{"compound": "Sn2PbO6", "space_group": "P42/mnm, No. 136", "method": "r2SCAN+rVV10", "V/N [Å3/atom]": 12.6}
{"compound": "MgCaO2", "space_group": "R-3m, No. 166", "method": "r2SCAN", "V/N [Å3/atom]": 11.5}
{"compound": "InLiGeO4", "space_group": "P4122, No. 91", "method": "r2SCAN+rVV10", "V/N [Å3/atom]": 10.7}
{"compound": "Ga4Pt3Li2Cs2", "space_group": "P-3m1, No. 164", "method": "PBE", "V/N [Å3/atom]": 26.1}
{"compound": "VScSb", "space_group": "Cmcm, No. 63", "method": "r2SCAN+rVV10", "V/N [Å3/atom]": 21.1}
{"compound": "RhTi2", "space_group": "I4/mmm, No. 139", "method": "PBE", "V/N [Å3/atom]": 15.4}
{"compound": "Tm2Pd2Pb", "space_group": "P4/mbm", "method": "r2SCAN", "V/N [Å3/atom]": 21.5, "experiment": "volume 21.30 Å³/atom (diffraction)"}
{"compound": "RhHfMg2", "space_group": "P4/nmm, No. 129", "method": "PBEsol", "V/N [Å3/atom]": 18.8}
{"compound": "Cs6S11", "space_group": "P1, No. 1", "method": "r2SCAN+rVV10", "V/N [Å3/atom]": 33.4}
{"compound": "CaLaPd6", "space_group": "P4/mmm", "method": "r2SCAN", "V/N [Å3/atom]": 17.9}
{"compound": "Co2Ni2Si8H", "space_group": "P4mm", "system": "no spin", "method": "r2SCAN", "V/N [Å3/atom]": 11.9}
{"compound": "ZnCuNi3Tb", "space_group": "R3m, No. 160", "method": "PBEsol", "V/N [Å3/atom]": 13.4}
{"compound": "Ga2Se2S", "space_group": "Cc", "method": "r2SCAN+rVV10", "V/N [Å3/atom]": 23.8}
{"compound": "Ga5Rh3Ge2", "space_group": "I-43m, No. 217", "method": "r2SCAN", "V/N [Å3/atom]": 16.4}
{"compound": "Au3Rb3Sb2", "space_group": "R-3m, No. 166", "method": "r2SCAN+rVV10", "V/N [Å3/atom]": 32.2, "experiment": "volume 32.49 Å³/atom (diffraction)"}
{"compound": "Hg3Y2Gd", "space_group": "P4/mmm, No. 123", "method": "r2SCAN", "V/N [Å3/atom]": 25.6}